{"formula": "trigonal SnGe₁₁", "sg": "#156", "case": "substitutional P on the Ge site (P_Ge) (site 10 of 11), 1 in 44", "xc": "PET-OMAD-S (machine-learned potential)", "ΔE_sub [eV]": 0.4}
{"formula": "tetragonal TiPbO₃", "sg": "#99", "case": "substitutional P on the O site (P_O) (next to 2 Ti), under +2% of biaxial strain in the (001) plane, 4.17% P", "xc": "PBEsol", "theoretical widest band gap in the vicinity of the Fermi level [eV]": 0.650, "theoretical energy gap between occupied and unoccupied states [eV]": 0.000}
{"formula": "zinc-blende Si₀.₅Ge₀.₅(1 1 0) slab", "case": "13.8 Å film, hydrogen-capped", "xc": "PBE", "VBM depth below vacuum [eV]": 4.5}
{"formula": "rhombohedral ordered In₀.₅AlGa₀.₅O₃", "sg": "#146", "xc": "LDA", "mixing energy relative to InGa₃O₆ and InAl₃O₆ in the R3 structure [meV/atom]": -1.811}
{"formula": "monoclinic ordered Mo₀.₅W₀.₅Te₂", "sg": "#12", "case": "two-dimensional (2D) nanosheet, 4 layers", "xc": "PBE0@PBE", "VBM depth below vacuum [eV]": 5.2}
{"formula": "trigonal WSTe", "sg": "#164", "case": "two-dimensional (2D) nanosheet, 3 layers", "xc": "PW91", "remark": "doubtful", "conduction band minimum below the vacuum level [eV]": 3.3}
{"formula": "ZnSnO3", "sg": "C2/m", "xc": "PBE", "bulk modulus [GPa]": 73}
{"formula": "H4MnO2BrCl", "sg": "Cm", "xc": "HSE06", "theoretical band gap [eV]": 4.6}
{"formula": "triclinic SnGeSi", "sg": "#1", "case": "substitutional Sb on the Sn site (Sb_Sn) (next to 3 Ge and 1 Si), 1 in 8", "xc": "PBEsol", "a-axis lattice constant [Å]": 4.173, "unit cell dimension b [Å]": 7.260, "c [Å]": 10.97, "mean distance between the dopant and its 4 nearest neighbours [Å]": 2.688, "relative change in mean atomic volume [%]": 0.808}
{"formula": "monoclinic ordered PtS₀.₅Se₁.₅", "sg": "#6", "case": "neutral S monovacancy (V_S), 24-atom cell, from the pure elements", "xc": "PBE+D3(BJ)", "formation energy E_f [eV]": 2.1}
{"formula": "orthorhombic ZnMg₂O₃(0 0 1) slab", "sg": "#71", "case": "9.1 Å film", "xc": "HSE06", "theoretical band gap [eV]": 2.8}
{"formula": "orthorhombic InS(0 0 1) slab", "case": "7.9 Å film", "xc": "HSE06@PBE", "theoretical min. direct gap [eV]": 2.042, "measured": "bulk InS (Pnnm): smallest direct gap 2.45 eV (single crystal, 290 K, electroreflectance)"}